Calculated properties

Within HSE06 hybrid DFT, BaSiSe3 in Cmc21 is found to have a computed least direct gap of 2.65 eV. IrTe2 in P-3m1 was studied in r2SCAN meta-GGA, where its phonon-limited resistivity at 300 K equals 45.5 μΩ cm. In the lab, IrTe2 (C2/m) shows a resistivity of 120 μΩ cm (polycrystal, 300 K, PPMS resistivity). Within HSE06 hybrid DFT, NaHTeO₃ in P-1 is found to have a computed band gap of 4.38 eV. MnBaSbF in P4/nmm was studied in HSE06 hybrid DFT, where its computed band gap equals 1.55 eV. CuNb₄Ti in P4/nmm was studied in r2SCAN meta-GGA, where its net magnetic moment equals 0.00 μB/atom. ReLiN₂ in P6₃/mmc was studied in HSE06 hybrid DFT, where its computed band gap equals 0.81 eV. Within r2SCAN meta-GGA, ReLi₅O₆ in P3₁12 is found to have a density-of-states mass of the electrons of 4.92 mₑ, an electron mass in the lightest direction of 1.92 mₑ, an electron mass in the heaviest direction of 14.2 mₑ, an electrons' distance to the next band at their edge of 0.15 eV, a density-of-states mass of the holes of 8.26 mₑ and a hole mass in the lightest direction of 4.25 mₑ. Within phonons alone in r2SCAN, at 300 K, YbCd2 in P6/mmm is found to have a mean free path of electrons at 300 K in r2SCAN of 6.6 nm. Within r2SCAN meta-GGA, KLi2NbS4 in I-42m is found to have a net magnetic moment of 0.00 μB/atom. RuMg₂H₄ in Cmcm was studied in r2SCAN+rVV10, where its largest Brillouin figure n⁷p²/ρv equals 189 10⁻⁹ m² s/kg, its change of the mean refractive index with pressure equals 3.23 10⁻³ per GPa, its largest stress-optic coefficient equals 10.3 per TPa and its largest acousto-optic figure of merit for longitudinal sound equals 2.88 10⁻¹⁵ s³/kg. Sr3MgNb2O9 in P-3m1 was studied in r2SCAN, of the electrons alone, at long wavelengths, where its refractive index equals 2.060 and its birefringence equals 0.034. Within r2SCAN+rVV10, TeCl₄ in Pna2₁ is found to have a computed least direct gap of 2.79 eV. Within anisotropic Eliashberg theory in PBEsol, Cr3Si-type Nb₃Si is found to have a superconducting temperature by anisotropic Eliashberg theory of 22.4 K. Experimentally, it has a superconducting temperature of 18.2 K (A15). AlRbSiTe₄ in C2/c was studied in r2SCAN+rVV10, where its density equals 3.82 g/cm³, its energy above competing phases equals 70 meV/atom and its cohesive energy equals 3.31 eV/atom. Ag2ZnSnS4 in I-4 was studied in r2SCAN meta-GGA, where its density equals 4.77 g/cm³, its energy above competing phases equals -12 meV/atom and its cohesive energy equals 3.28 eV/atom. In the lab, it shows a density of 4.822 g/cm³ (pirquitasite, X-ray density, natural mineral). Within r2SCAN meta-GGA, C15 Pd₂Ca in Fd-3m is found to have a share of sunlight that a flat surface absorbs of 40 %, a plasmonic quality −ε1/ε2 at 800 nm of 0.34, a reflectance at 800 nm of 67 %, a transmittance of daylight through a film 10 nm thick of 32 %, a contrast of the reflectance between polarisations at 800 nm of 0 points and a ratio of the second-greatest to the greatest of the three principal plasma energies of 1. Within r2SCAN meta-GGA, TaAlO₄ in I4₁md is found to have a density of 7.30 g/cm³, an energy above competing phases of 42 meV/atom and a cohesive energy of 6.99 eV/atom. As measured, TaAlO4 (alumotantite, Pbcn) has a density of 7.47 g/cm³. TlKCsAsS₃ in P1 was studied in r2SCAN meta-GGA, where its electronic permittivity by r2SCAN equals 4.66. Within HSE06, of the electrons alone, at long wavelengths, BiSrO₂Br in Cmcm is found to have a birefringence of 0.145 and a refractive index of 1.980. Within DFT (PBEsol), Cu₂HfSi₂ in I4/mmm (wavelength: 633, thickness: 10) is found to have a yellowness b* of 3, a chroma C* of 3, a share of sunlight that a flat surface absorbs of 42 %, a transmittance of daylight through a film 10 nm thick of 20 %, a width of the hyperbolic range of photon energy of 0.00 eV and a contrast of the reflectance between polarisations at 633 nm of 2 points. Mg₃Ca₃Te₂O₁₂ in R3 was studied in r2SCAN meta-GGA, where its density equals 4.59 g/cm³, its energy above competing phases equals 46 meV/atom and its cohesive energy equals 4.95 eV/atom. Within r2SCAN meta-GGA, IrPtBa₂N₂ in P4/mmm is found to have a phonon-limited resistivity at 300 K along the best direction in r2SCAN of 1.50 μΩ cm, a ratio of the highest to the lowest resistivity by direction in r2SCAN of 19.27, a phonon-limited resistivity at 77 K by Ziman's formula in r2SCAN of 0.67 μΩ cm, a rise of the phonon-limited resistivity with temperature at 300 K in r2SCAN of 0.418 % per K, a Drude lifetime of the electrons at 300 K in r2SCAN of 44.0 fs and a plasma energy in r2SCAN of 5.21 eV. Cd(NO3)Br in P1 was studied in r2SCAN+rVV10, where its net magnetic moment equals 0.00 μB/atom. Within r2SCAN meta-GGA, Be₂RbF₅ in P31m is found to have a hydrostatic piezoelectric coefficient of 7.3 pC/N, a least principal strain coefficient in a field along the polar axis of 0.2 pC/N, a largest piezoelectric shear coefficient of 6.5 pC/N and a largest coupling of a shear thickness vibration of 1.3 %. SrZn2 in P63/mmc was studied in r2SCAN, for the best-conducting or the mean polarisation, where its energy of the lowest plasmon for the best-conducting or the mean polarisation equals 10.88 eV. Al₂Pd₂Sr in I4/mmm was studied in r2SCAN meta-GGA, where its formation energy equals -0.75 eV/atom. Within DD-RSH-CAM with spin-orbit coupling, CdKAs in P4/nmm is found to have a computed excess of the least direct gap over the band gap by DD-RSH-CAM of 0.02 eV. Within r2SCAN+rVV10, NbBa₂O₄ in I4/mmm is found to have a density of 6.43 g/cm³, an energy above competing phases of 3 meV/atom, a cohesive energy of 6.32 eV/atom and a states at Fermi level of 0.29 per eV per atom. BaCdS2 in Cmc21 was studied in vdW-DF-cx, where its volume equals 26.4 Å³/atom. Measurements on BaCdS2 (Pnma) find a volume of 26.38 Å³/atom (diffraction). Within r2SCAN meta-GGA, Zn₂GeO₄ in Pbam is found to have a net magnetic moment of 0.00 μB/atom. Bi₂Ca₃ in P-3m1 was studied in DFT (PBEsol), where its volume equals 33.8 Å³/atom. Within r2SCAN+rVV10, SnS in I4₁/amd is found to have a density of 5.24 g/cm³, an energy above competing phases of 24 meV/atom and a cohesive energy of 3.77 eV/atom. When SnS (Pnma) is measured, the cohesive energy is 682 kJ/mol (heats of formation). When SnS (herzenbergite, Pnma) is measured, the density is 5.22 g/cm³.